tetragonal perovskite BaTiO3 (-2.4% uniaxial strain along [110]) was studied in CHGNet 0.3.0 (machine-learned potential), where its volume equals 13.4 Å³ per atom. In experiments on unstrained BaTiO3 (P4mm), the volume is 12.86 Å³/atom (diffraction).

tetragonal HgSnBi2 (No. 131) was studied in DFT (PBEsol), where its volume equals 27.5 Å³ per atom.

monoclinic Mg2MoN3 (No. 15) was studied in r2SCAN meta-GGA, where its volume equals 11.7 Å³ per atom.

Within r2SCAN meta-GGA, monoclinic Ni4Mo3WS16 (No. 5) is found to have a volume of 16.5 Å³ per atom.